Simulation summary

| Crystal | Symmetry | Case | Theory | Remark | Result | lab value |
|---|---|---|---|---|---|---|
| InAu2LaO4 | #164 | - | HSE06 hybrid DFT | without LO-TO splitting | maximum zone-center phonon frequency (no LO-TO splitting) 670 cm⁻¹ | - |
| Ba3Mg3AsP2H3 | R3 | - | r2SCAN meta-GGA | - | ρ_calc 3.976 g/cc; average nearest-neighbour interatomic distance 2.261 Å; a-axis lattice constant 7.696 Å; c 15.26 Å; avg. 1NN shell distance (Mg site) 1.924 Å | - |
| LiSr2AgO4 | P4/mmm | +1.5% uniaxial strain along [001] | MACE-MPA-0+D3(BJ) (machine-learned potential) | - | cell volume per atom 14 Å^3/atom | - |
| Zr3Cd2O8 | #12 | - | DFT (PBEsol) | - | cell volume per atom 14 Å^3/atom | - |
| VMoCr2N4 | #156 | +2.4% biaxial strain parallel to (0001), zero out-of-plane strain | r2SCAN meta-GGA | - | average DOS within approximately ±0.2 eV of the Fermi level 0.557 states/eV per atom; strain energy 23.79 meV atom⁻¹; mean in-plane normal stress in the tension-positive convention 17.30 GPa | - |
| WTi2C2 | #160 | - | PET-OMat-S (machine-learned potential) | - | cell volume per atom 12 Å^3/atom | - |
| AlNb2ZrC2 | #194 | - | PET-OMAD-S (machine-learned potential) | - | formation energy from the elements -0.7 eV per atom | - |
| GaSc2YN4 | #65 | (001)-plane biaxial strain: -0.8% | PET-OMat-S (machine-learned potential) | - | strain energy 1.782 meV atom⁻¹; mean in-plane normal stress in the tension-positive convention -2.980 GPa | - |
| Tl2RbKO2 | #8 | - | DD-RSH-CAM | - | calculated band-gap energy 2.5 eV | - |
| RbNaI2O6 | Pm | - | HSE06 hybrid DFT | - | formation energy from the elements -0.8 eV per atom | - |
| TaCu3S3Te | #160 | - | PET-MAD-S 1.6 (machine-learned potential) | - | formation energy from the elements -0.6 eV per atom | - |
| BiKO2 | #15 | (010)-plane biaxial strain: +1% | r2SCAN meta-GGA | - | a-axis lattice constant 7.933 Å; lattice constant b 7.874 Å; c 6.026 Å; ρ_calc 6.030 g/cc; average nearest-neighbour interatomic distance 2.249 Å; shortest Bi–X distance (X in the first shell) 2.088 Å | BiKO2 (C2/c): a = 7.831, b = 7.909, c = 5.969 Å (single crystal, single-crystal diffraction, on the paper's own axes) |